Computed values

monoclinic NaBiZrTiO$_6$ (#8) | TPSS (remark: doubtful: it includes the strain energy of another functional's geometry) | mixing enthalpy with respect to C2/m NaBiTi$_2$O$_6$ and C2/m NaBiZr$_2$O$_6$: 4.627 meV/atom
wurtzite aluminum arsenide | DFT (LDA) (remark: doubtful: it includes the strain energy of another functional's geometry) | heat of formation: -0.5 eV atom⁻¹ [measured: AlAs (cubic, F-43m): formation enthalpy -116.3 kJ/mol (298 K)]
rhombohedral gallium nitride(11$\bar{2}$0) surface (#166), film 4.7 angstroms in thickness | PBE+D3(BJ) | electron work function: 4.1 eV [measured: GaN (P63mc): work function 4.1 eV]
cubic ordered GaAs$_{0.25}$P$_{0.75}$ (#215) | PET-OMAD-S (machine-learned potential) | G$_H$: 41.92 GPa | E$_{Hill}$: 105.7 GPa | highest Γ-point phonon frequency of the simulation cell: 345.9 cm-1 | mixing enthalpy with respect to F$\bar{4}$3m GaAs and F$\bar{4}$3m GaP: 4.980 meV/atom | Poisson's ratio (Voigt–Reuss–Hill average): 0.261 | theoretical Vickers hardness (H$_v$, empirical model): 6.330 GPa
quartz-type beryllium fluoride (#152), neutral Be vacancy, 27-atom simulation cell, Be-rich chemical potentials | DFT-PBEsol (remark: doubtful: it includes the strain energy of another functional's geometry) | E$_f$: 12.2 eV
Ni2GeSi (P21/m), (010) surface, 6.7 Å film | PW91 | density of states N(E) averaged over approximately E$_F$ ± 0.2 eV: 0.393 states/eV per atom
Co2FeSi (Fm-3m), Ge substituting for Si, 25% Ge | LAK | cell spin magnetic moment: 24 Bohr magnetons | maximum site-projected spin moment: 3.145 Bohr magnetons
monoclinic Fe$_2$Ni$_2$B$_3$ (#15), P replacing B (10-fold site), 16.7% P substitution | TPSS | spin polarization around the Fermi energy: -26.76 % | cell spin magnetic moment: 3.853 Bohr magnetons | maximum site-projected spin moment: 1.528 Bohr magnetons
tetragonal ordered Hf$_{0.25}$Zr$_{0.5}$Ti$_{0.25}$O$_2$ (#111), N replacing O (3-fold site), 6.25% N substitution | DFT-PBE | unit cell dimension a: 5.121 angstrom | c-axis lattice parameter: 5.105 angstrom | ⟨d$_{NN}$⟩ (dopant site, 3-fold coordination): 2.141 angstrom | relative variation of the volume per atom: 1.101 %
trigonal ordered W$_{0.75}$Mo$_{0.25}$S$_{0.5}$Se$_{1.5}$ (#156), neutral O in an interstitial position, 36-atom supercell, referenced to the pure elements | vdW-DF-C09 (remark: doubtful: it includes the strain energy of another functional's geometry) | E$_f$: 0.0 eV
BiTaO4 (I41/amd), (110) surface, 5.3 Å film | revPBE | theoretical direct gap E$_g$,dir: 3.037 eV [measured: bulk BiTaO4 (P-1): band gap 3.06 eV (powder, UV-vis diffuse reflectance)]
rhombohedral ordered In$_{0.4}$Ga$_{0.4}$Al$_{0.2}$N (#160), neutral Ga vacancy (site 2 of 2), 40-atom supercell, referenced to the pure elements | PET-OMat-S (machine-learned potential) | E$_f$: 4.2 eV
beta-strontium disilicide(100) surface, film 4.4 angstroms in thickness | DFT-PBEsol | electron work function: 2.9 eV
GeO2 (Pa-3), (001) surface, 4.8 Å film | rigid-ion Morse (force field) | specific surface energy: 1.7 J m⁻²
monoclinic ordered Ge$_{0.5}$Si$_{2.5}$N$_4$ (#6), C replacing N (site 3 of 8), 1 in every 16 substituted | DFT-PBEsol | substitution energy E$_{sub}$: 3.6 eV
orthorhombic Sr$_4$PdPb(100) surface (#31), film 5.3 angstroms in thickness | DFT-PBE | density of states N(E) averaged over approximately E$_F$ ± 0.2 eV: 0.831 states/eV per atom
FeNiSi2 (P21), (100) surface, 4.5 Å film | DFT-PBE (remark: doubtful) | electron affinity: 4.8 eV
trigonal ordered Cd$_{0.5}$Hg$_{0.5}$S$_{0.5}$Te$_{0.5}$(11$\bar{2}$0) surface (#156), film 6.5 angstroms in thickness | DFT-PBEsol | electron affinity: 4.0 eV
monoclinic ordered In$_{0.2}$Ga$_{0.8}$Sb (#8) | DFT-PBEsol | unit cell dimension a: 7.584 angstrom | b lattice parameter: 4.385 angstrom | c-axis lattice parameter: 18.11 angstrom
LaIn$_3$, (111) film, ca. 8 Å thick, outermost indium exchanged for lead | rev-vdW-DF2 | electron work function: 3.8 eV
monoclinic ordered Si$_{0.5}$Ge$_{0.125}$Sn$_{0.375}$ (#3), neutral Si vacancy (site 2 of 3), 32-atom supercell, referenced to the pure elements | DFT-PBE | E$_f$: 1.5 eV
ordered HfS$_{0.75}$Te$_{1.25}$, sheet | DFT-PBEsol | electron work function: 4.9 eV
InGaAlAs3 (Pm) | r2SCAN+D3(BJ) (remark: doubtful: it includes the strain energy of another functional's geometry) | mixing enthalpy with respect to Pm In$_2$AlAs$_3$ and Pm Ga$_2$AlAs$_3$: 10.49 meV/atom
Cr3Si-type Nb$_3$Sb, neutral Sb vacancy, supercell size: 32 atoms | DFT-PBEsol | density of states N(E) averaged over approximately E$_F$ ± 0.4 eV: 0.963 states/eV per atom